Computed values

Rb2Al2Se3S [Pm] / r2SCAN / energy relative to the composition-weighted average of RbAlS₂ and RbAlSe₂ in their Ama2 forms: -2.115 meV per atom
Pt₂YCa [P4/mmm], (110) surface plane, film thickness 12.2 Å / HSE06 (remark: doubtful) / density of states N(E) averaged over approximately EF ± 0.2 eV: 0.473 states/eV per atom
NiCuLaGe₂ [P4/nmm] / MACE-MPA-0 (machine-learned potential) (remark: without LO-TO splitting) / ω_max(Γ): 212 cm⁻¹
Ir₃Nb [P6₃/mmc], (0001) surface plane, film thickness 8.9 Å / HSE06 / density of states N(E) averaged over approximately EF ± 0.2 eV: 0.483 states/eV per atom
MoNb₂Ti₄ [P1̄], (001) surface plane, film thickness 12.1 Å / HSE06 / calculated bandgap: 0.00 eV
Pt9Zn2Sn [P4/mmm] / HISS / density of states N(E) averaged over approximately EF ± 0.4 eV: 0.500 states/eV per atom
Sr2Au4Zn3Ga [P-4m2], neutral Zn-on-Au antisite (site 1 of 3), 30-atom cell / r2SCAN / density of states N(E) averaged over approximately EF ± 0.4 eV: 0.404 states/eV per atom
Al₂GaP₂Sb [I4̄m2] / PET-OMat-S (machine-learned potential) / heat of formation: -0.34 eV atom⁻¹
Mo₂WTaC₄ [P3m1], N on the C site (N_C) (next to 3 Ta and 3 W), sublattice concentration 1/16 / r2SCAN / density of states N(E) averaged over approximately EF ± 0.4 eV: 0.295 states/eV per atom
SnNb₅ [Cmmm], (100) surface plane, film thickness 6.9 Å / r2SCAN / E_surf: 2.14 J/m²
Pd₄LaSr₃ [P4/mmm] / r2SCAN / density of states N(E) averaged over approximately EF ± 0.4 eV: 0.351 states/eV per atom
Al₂TaSr₃O₉ [P3̄m1] / HSE06 / density of states N(E) averaged over approximately EF ± 0.4 eV: 0.293 states/eV per atom
SnRh₂Y [P4/mmm], Pb on the Sn site (Pb_Sn), sublattice concentration 1/8 / PBEsol / ΔE_sub: 0.87 eV
B2 CdLu, (110) surface plane, film thickness 15.3 Å / vdW-DF-cx / density of states N(E) averaged over approximately EF ± 0.2 eV: 0.995 states/eV per atom
GaS (gallium(II) sulfide) [R3̄m], Ge on the S site (Ge_S), sublattice concentration 1/14 / DD-r2SCANH / calculated electronic gap between occupied and empty levels: 1.389 eV
ScNaCs₂H₆ [Fm3̄m], (110) surface plane, film thickness 12.5 Å / HLE17 / electron affinity: 2.89 eV
MnNb₃S₆ [P6₃22], Cu on the Mn site (Cu_Mn), sublattice concentration 1/4 / r2SCAN+rVV10 / density of states N(E) averaged over approximately EF ± 0.4 eV: 0.402 states/eV per atom / DOS spin polarization near EF: 30.94 % / total magnetization of the cell: 12.3 μ_B / maximum site-projected spin moment: 4.244 μ_B
AlPtMo₅Ti [Pmm2], neutral Al-on-Ti antisite defect (Al_Ti), relative to the pure elements, supercell of 32 atoms / r2SCAN+SOC (remark: doubtful: it includes the strain energy of another functional's geometry) / energy of formation: 0.56 eV
Ag₃KCl₅F [Amm2] / r2SCAN / density of states N(E) averaged over approximately EF ± 0.4 eV: 0.391 states/eV per atom
PdSrSi₃ [I4mm] / optB88-vdW / density of states N(E) averaged over approximately EF ± 0.4 eV: 0.325 states/eV per atom
Pt₅W [R32], (101̄0) surface plane, film thickness 4.2 Å / HSE06 / work function φ: 5.15 eV
PdCo₃ [I4/mmm] / MEAM (force field) / V/N: 12.3 Å³ per atom
InB2P2As [P3m1], (11-20) surface, 5.2 Å film / HSE06 / calculated minimum direct band gap: 0.713 eV
PbSr₂ [Pnma] / r2SCAN / V/N: 39.1 Å³ per atom; vs measured: volume = 38.47 Å³/atom (diffraction)